optPBE-vdW gives Sc4Ag4Al3Ga intermetallic (Imm2, no. 44) a volume of 19.1 Å^3/atom.
As measured, unstrained TiSe (P63/mmc) has a volume of 17.06 Å³/atom (diffraction). HSE06 hybrid DFT gives TiSe (P63/mmc) (+0.5% uniaxial strain along [0001]) a volume of 16.7 Å^3/atom.
GAM gives Pt2CuAl (Cmmm) a volume of 14.3 Å^3/atom.
PET-OMAD-S (machine-learned potential) predicts that Cu2Hg2Sc2TeS5 (P1, no. 1) has a volume of 23.0 Å^3/atom.